Calculated properties

r2SCAN+U predicts that Ni2Mn3O8 in C2/m has a mass density of 5.26 g/cc and a formation energy with respect to competing phases of 29 meV per atom.
r2SCAN meta-GGA gives CoB in Pnma a net magnetization of 0.00 μB per atom.
r2SCAN meta-GGA predicts that Y2Ni2Sn in P4/mbm (no spin) has a formation energy per atom of -0.57 eV per atom.
r2SCAN+rVV10 gives HoScO2Cl2 in P21/m (remark: 4f levels left out) a computed min. direct gap of 4.83 eV.
r2SCAN+U gives Ba2NiIrO6 in C2/m a formation energy per atom of -2.00 eV per atom.
r2SCAN+U fit to orders, Monte Carlo gives KMo2F7 in Fm-3m (transition: Néel) a T_N (fit to magnetic configurations) of 265 K.
a learned potential (on structures that it relaxed and DFT didn't) predicts that LiSc2NbO6 in Pmn21 (ion: Li, by: vacancy, directions: 1) has a diffusion barrier of lithium vacancies along the easiest route, computed with a machine-learning force field (MLFF) of 0.92 eV.
r2SCAN meta-GGA gives iron trigallide (FeGa3) in P42/mnm a mass density of 7.08 g/cc, a formation energy with respect to competing phases of -19 meV per atom and a cohesive energy of 3.40 eV per atom.
r2SCAN meta-GGA gives CaRh3Si2 in Imma a mass density of 7.07 g/cc, a cohesive energy of 5.62 eV per atom and a DOS at the Fermi level of 0.34 per eV per atom.
Measurements on Mn2TeO6 (P42/mnm) find a density of 5.69 g/cm³ (trirutile, powder, 293 K, pycnometry). DFT (PBE) predicts that Mn2TeO6 in P42/mnm has a mass density of 5.65 g/cc, a formation energy with respect to competing phases of 84 meV per atom and a cohesive energy of 4.59 eV per atom.
r2SCAN meta-GGA gives Eu3Ga8 in Immm a shear modulus of elasticity of 36.1 GPa and an E of 89 GPa.
r2SCAN+U predicts that CuZn2Ti2F14 in P21 has a net magnetization of 0.00 μB per atom.
r2SCAN+rVV10 predicts that MoSI in P-1 has a formation energy per atom of -0.59 eV per atom.
r2SCAN meta-GGA predicts that BaSr2SnSe4 in P4/mmm has a V/N of 31.7 Å³ per atom.
r2SCAN+rVV10 gives NaAg2SrTe4 in P4mm (no spin) a shear modulus of elasticity of 15 GPa and an E of 41 GPa.
rev-vdW-DF2 gives SrGa2Se4 in I-4 a formation energy per atom of -1.01 eV per atom.
r2SCAN meta-GGA predicts that Ag2PdCl6 in P-31m has a mass density of 4.49 g/cc, a formation energy with respect to competing phases of 20 meV per atom and a cohesive energy of 2.57 eV per atom.
In the lab, ZrS2 (P-3m1) shows a band gap of 1.68 eV (n-type). HSE06 hybrid DFT gives 1T-zirconium disulfide a computed bandgap of 1.57 eV.
DFT (PBE) gives Gd3Ni3Bi4 in I-43d a mass density of 10.55 g/cc, a formation energy with respect to competing phases of 33 meV per atom, a cohesive energy of 4.12 eV per atom and a DOS at the Fermi level of 0.84 per eV per atom.
r2SCAN meta-GGA predicts that NdCu2Ga6 in P4/mmm has a formation energy per atom of -0.21 eV per atom.
r2SCAN meta-GGA predicts that Na2Mn3S4 in I-42m has a mass density of 2.65 g/cc and a cohesive energy of 3.82 eV per atom.
r2SCAN meta-GGA predicts that NaHgSb in P63/mmc has a formation energy per atom of -0.31 eV per atom.
r2SCAN meta-GGA predicts that InGaTe5 in I-4 has a net magnetization of 0.00 μB per atom.
r2SCAN meta-GGA predicts that LuHSe in P-6m2 has a net magnetization of 0.00 μB per atom.
In the lab, ZnPo (F-43m) shows a volume of 31.39 Å³/atom (diffraction). HSEsol predicts that zinc-blende ZnPo has a V/N of 30.9 Å³ per atom.
diffusion Monte Carlo on cohesion (with LDA's fixed nodes) gives Sc2SeS2 in Immm a cohesive energy E_coh from diffusion quantum Monte Carlo of 5.29 eV per atom.
r2SCAN+rVV10 gives CuC4N3 in C2/c a V/N of 13.5 Å³ per atom.
r2SCAN meta-GGA gives CsBi2F7 in C2/c a net magnetization of 0.00 μB per atom.
r2SCAN meta-GGA predicts that ZrCoGeH in P4/nmm has a V/N of 12.0 Å³ per atom.
r2SCAN+rVV10 predicts that Si2O3ClF in R3m has a net magnetization of 0.00 μB per atom.
r2SCAN meta-GGA predicts that Rh2MoO6 in P42/mnm has a net magnetization of 0.00 μB per atom.
r2SCAN meta-GGA gives La3Pt2Ge5 in Cmcm a formation energy per atom of -1.02 eV per atom.